1. Au2MgCa2 in Immm: BEEF-vdW density of states within about 0.2 eV of the Fermi level 0.537 states/eV per atom
2. Cu2Sb-type MnAlGe in P4/nmm: WC density of states within about 0.2 eV of the Fermi level 0.536 states/eV per atom, spin polarisation near the Fermi level -50.41 %, largest spin moment on one atom 1.744 μB [lab value: ordered moment 1.7 μB (Cu2Sb type, for Mn, M(I) site)]
3. Ta2NiSe6 in C2/m, external pressure of 2 GPa: hybrid DFT (HSE06) density of states within about 0.2 eV of the Fermi level 0.137 states/eV per atom
4. Ni4FePt in Pmmm: DFT (r2SCAN) density of states within about 0.2 eV of the Fermi level 0.762 states/eV per atom, spin polarisation near the Fermi level -59.32 %, largest spin moment on one atom 3.068 μB
5. Ga4Cu2AgIr in P3m1: DFT-PBEsol density of states within about 0.2 eV of the Fermi level 0.227 states/eV per atom
6. Ga3NbTa4 in I4/mmm: LAK density of states within about 0.2 eV of the Fermi level 0.463 states/eV per atom
7. GaNiPdHf in F-43m: PBEsol+SOC density of states within about 0.2 eV of the Fermi level 0.640 states/eV per atom
8. Hf2B3C in Imm2, -1% uniaxial strain parallel to [010]: DFT-PBEsol density of states within about 0.2 eV of the Fermi level 0.281 states/eV per atom, energy relative to the unstrained cell 0.862 meV/atom, uniaxial stress, positive in tension -2.913 GPa
9. Si5C2Ge3 in R3m, +6.75% shear deformation between [11-20] and [1-100]: GFN1-xTB (tight binding) density of states within about 0.2 eV of the Fermi level 0.116 states/eV per atom
10. Y3PdNiCuSi3 in P-6, +2.4% biaxial strain in the (0001) plane: DFT (r2SCAN) density of states within about 0.2 eV of the Fermi level 0.295 states/eV per atom, energy relative to the unstrained cell 9.553 meV/atom, mean in-plane stress, positive in tension 3.576 GPa
11. CoHf4Zr in P4/mmm, lattice parameters set to ZrTi4Co values: TM density of states within about 0.2 eV of the Fermi level 0.872 states/eV per atom
12. Al5Co3Ti in Imm2, lattice parameters set to TiPt3Al5 values: MS2 density of states within about 0.2 eV of the Fermi level 0.823 states/eV per atom
13. Al5Cu3NiRh in P4mm, under biaxial strain of +1% in the (100) plane: DFT-PBEsol density of states within about 0.2 eV of the Fermi level 0.311 states/eV per atom, mean in-plane stress, positive in tension 1.270 GPa
14. Ta2Co3NiSi4 in C222: DFT-PBEsol density of states within about 0.2 eV of the Fermi level 0.592 states/eV per atom, spin polarisation near the Fermi level 2.48 %, shear modulus (Hill average) 102.7 GPa, Young's modulus (Hill average) 267.8 GPa, largest spin moment on one atom 0.124 μB, Poisson's ratio (Hill average) 0.304
15. NiPt in Pmma, at 3 GPa: MS1 density of states within about 0.2 eV of the Fermi level 0.632 states/eV per atom, mean Fermi velocity 4.045 10⁵ m/s, spin polarisation near the Fermi level -34.51 %, largest spin moment on one atom 1.128 μB [lab value: Ni0.5Pt0.5 (alloy, Fm-3m) at ambient pressure: ordered moment 0.28 μB (for Ni, magnetic diffuse neutron scattering)]
16. GaHgSe2 in I4/mcm, external pressure of 2 GPa: hybrid DFT (HSE06) density of states within about 0.2 eV of the Fermi level 0.339 states/eV per atom
17. ZnNi6Ti in P-6m2: rev-vdW-DF2 density of states within about 0.2 eV of the Fermi level 1.063 states/eV per atom, spin polarisation near the Fermi level -19.71 %, largest spin moment on one atom 0.092 μB
18. V6GeGa in Pm-3, external pressure of 6 GPa: DFT (r2SCAN) density of states within about 0.2 eV of the Fermi level 1.192 states/eV per atom, spin polarisation near the Fermi level -25.89 %, largest spin moment on one atom 0.319 μB
19. GaAlCr5Mo in Pmm2, under biaxial strain of -1.2% in the (001) plane: GAM density of states within about 0.2 eV of the Fermi level 0.684 states/eV per atom
20. Mo3Se4 in R-3m: DFT (LDA) (remark: not the ground state; doubtful: a missing or small moment may come from starting with too little spin, or none) density of states within about 0.2 eV of the Fermi level 1.405 states/eV per atom, largest spin moment on one atom 0.000 μB
21. MoAu3Ni in C2/c: optPBE-vdW density of states within about 0.2 eV of the Fermi level 0.871 states/eV per atom
22. USAs in P4/nmm: DFT (r2SCAN) density of states within about 0.2 eV of the Fermi level 0.615 states/eV per atom, spin polarisation near the Fermi level 75.55 %, largest spin moment on one atom 2.382 μB [lab value: ordered moment 1.24 μB (for U, by neutron scattering)]
23. CrV4 in R-3m, -2% uniaxial strain parallel to [0001]: DFT (r2SCAN) density of states within about 0.2 eV of the Fermi level 1.382 states/eV per atom, energy relative to the unstrained cell 2.075 meV/atom, uniaxial stress, positive in tension -2.440 GPa
24. Ga2Li2MgSr in P-3m1: hybrid DFT (HSE06) density of states within about 0.2 eV of the Fermi level 0.350 states/eV per atom